First-principles data

Li2MgNb4O8 (P2/m, No. 10) was studied in DD-r2SCANH with spin-orbit coupling, where its theoretical band-gap energy equals 2.39 eV.
Within Boltzmann equation in PET-MAD, on a structure that the potential relaxed and DFT didn't, PbHfO4 (Cmmm) (temperature: 300, grain: 20) is found to have a mean LTC in 20 nm grains at room temperature from Boltzmann transport calculations using a machine-learned force field of 7.30 W/m-K.
Within r2SCAN meta-GGA, SiB4O8 (C2, No. 5) is found to have a high-frequency dielectric constant ε_∞ (r2SCAN) of 2.84.
Within r2SCAN meta-GGA, Mg4NiGe (Cmce, No. 64) is found to have an incompressibility of 61 GPa.
KVWO6 (Cc) was studied in DD-r2SCANH with spin-orbit coupling, where its energy by which the lowest direct gap exceeds the band gap with the DD-r2SCANH functional equals 0.04 eV.
Within phonons alone in r2SCAN, at 300 K, ScPtAl (Cmcm, No. 63) is found to have a r2SCAN electron mean free path at room temperature of 7.2 nm.
Within AMSET without the carriers' screening of phonons (r2SCAN's bands fitted to HSE06's, with spin-orbit coupling), La3Cu3Sb4 (I-43d, No. 220) (temperature: 300, bands: hse06, carriers: electrons, doping: 19) is found to have an n-type Seebeck coefficient S (10¹⁹ cm⁻³, 300 K, AMSET) of -193 μV K⁻¹, an n-type PF_max at room temperature calculated with AMSET of 26.4 μW/(cm K²), an AMSET power factor at room temperature and optimal electron doping along the most favourable axis of 26.4 μW/(cm K²), an n-type power factor anisotropy at room temperature (AMSET, best-axis peak over worst-axis value at the same doping) of 1.0 and a maximum n-type thermoelectric figure of merit at room temperature for an assumed κ_L of 0.52.
pyrite-type NiP2 (temperature: 600, bands: hse06) was studied in Boltzmann transport at a constant relaxation time (r2SCAN's bands fitted to HSE06's, with spin-orbit coupling), where its S (undoped, T = 600 K) equals 111 μV K⁻¹.
BiAsO3 (P21) was studied in DD-RSH-CAM with spin-orbit coupling, where its theoretical band-gap energy equals 4.17 eV.
Within HSE06 hybrid DFT, Y3InSe6 (Cmc2_1, No. 36) is found to have a theoretical smallest valence-to-conduction band separation at the same k-point of 2.49 eV.
The (01-12) surface of Ni2Mn2Cr2O9 (P-3c1, No. 165) was studied in r2SCAN+U, where its E_surf equals 1.44 J m-2.
Cd4SeS3 (P-4m2, No. 115) was studied in r2SCAN with spin-orbit coupling, where its bandgap computed using r2SCAN with SOC equals 1.33 eV.
GaAlN2 (P3m1, No. 156) (temperature: 300) was studied in HSE06 hybrid DFT, where its HSE06 BTE lattice thermal conductivity κ_L in the best-conducting direction at room temperature equals 213.37 W/m-K, its direction-averaged LTC in the isotopically pure limit at room temperature (phonon BTE at the HSE06 level) equals 200.84 W/m-K, its HSE06-BTE ratio of four-phonon to total scattering for heat-conducting modes at room temperature equals 3.0 %, its cutoff MFP giving half of the total lattice thermal conductivity at room temperature by the BTE with the HSE06 hybrid functional equals 524.3 nm, its 300 K lattice thermal conductivity (LTC) along a from the Peierls–Boltzmann equation using HSE06 equals 213.37 W/m-K and its BTE-calculated LTC along the b axis at room temperature using HSE06 equals 213.37 W/m-K.
Re2B (P6_3/mmc, No. 194) was studied in r2SCAN meta-GGA, where its incompressibility equals 374 GPa.
Within DFT (PBEsol), the (210) surface of PtHg (P4/mmm) is found to have an E_vac − E_F of 4.75 eV.
Within r2SCANh, ZnWO4 (C2/m, No. 12) is found to have an electronic part of the relative permittivity (ε_el) of 4.26, a frequency of the softest optical mode at the Brillouin-zone center of -38 cm-1 and a top of the phonon spectrum at Γ with the LO–TO correction applied of 1047 cm-1.
Within r2SCAN+DMFT at 600 K with no U on the anions, paramagnetic, from the conductivity under 0.5 eV, YTiO3 (Pnma, No. 62) (double counting: following, bands: r2scan, kelvin: 600, wavelength: 633) (remark: as a metal, which may be false) is found to have a DMFT plasma frequency from the optical conductivity below 0.5 eV of 0.46 eV.
BeAl2GeN4 (I-4, No. 82) was studied in r2SCAN meta-GGA (remark: without LO-TO splitting), where its highest-frequency Γ mode without LO–TO splitting equals 771 cm-1.
Within r2SCAN meta-GGA, HgZn2Sb3 (P2_1/c, No. 14) is found to have a lattice thermal conductivity along the a axis at room temperature from the Boltzmann transport equation with r2SCAN of 0.51 W/m-K, a κ_L along b at room temperature (r2SCAN, phonon BTE) of 0.53 W/m-K, a cutoff MFP giving half of the total lattice thermal conductivity at room temperature by the BTE with the r2SCAN meta-GGA of 20.4 nm, a Tr(κ_L)/3 of the isotopically pure material at room temperature (BTE, r2SCAN functional) of 0.53 W/m-K, a τ_4ph⁻¹/τ_tot⁻¹ for heat-carrying modes (r2SCAN-BTE, T = 300 K) of 28.4 % and a r2SCAN-BTE phonon thermal conductivity at room temperature, maximised over all directions of 0.57 W/m-K.
Within Boltzmann equation in r2SCAN, with Li's mass set to 23, LiCuAs2 (Pna21) (temperature: 300, mass of: Li, mass: 23.0) is found to have a share of κ_lat due to interband phonon tunnelling at room temperature (r2SCAN, Boltzmann equation, mass substitution on one element) of 9.33 %, a relative weight of four-phonon processes in the scattering of heat-conducting phonons at room temperature after changing the mass of one atomic species (r2SCAN Boltzmann transport) of 8.2 %, a phonon mean free path at 50% cumulative lattice thermal conductivity at room temperature (BTE, r2SCAN, one element's mass changed) of 41.3 nm, a BTE-calculated LTC along the a axis at room temperature using r2SCAN with one element assigned a different mass of 2.08 W/m-K, a r2SCAN lattice thermal conductivity κ_lat in the b direction at room temperature from the Boltzmann transport equation with one element's mass altered of 2.37 W/m-K and a κ_L along c at room temperature (r2SCAN BTE, mass of one atomic species changed) of 2.36 W/m-K.
ZnBeO2 (I-42d, No. 122) was studied in r2SCAN, at 300 K with vibrations, where its V(300 K) from r2SCAN with phonon contributions equals 9.08 Å^3/atom.
Within HSE06 with independent particles, at long wavelengths, ZnAlSbTe (Pmm2, No. 25) (wavelength: 248) is found to have an independent-particle refractive index n(λ → ∞) from the HSE06 band structure of 2.89 and a long-wavelength birefringence in the independent-particle approximation with HSE06 bands of 0.017.
LiUN2 (I4_1/amd, No. 141) was studied in r2SCAN meta-GGA, where its average volume per atom equals 13.3 Å^3/atom. As measured, LiUN2 (I41/amd) has a volume of 13.31 Å³/atom (diffraction).
TiO2-OI (Pbca, No. 61) was studied in HSE06 hybrid DFT, where its theoretical band-gap energy equals 3.62 eV. In the lab, TiO2 (Pbca) shows a band gap of 3.2 eV (brookite).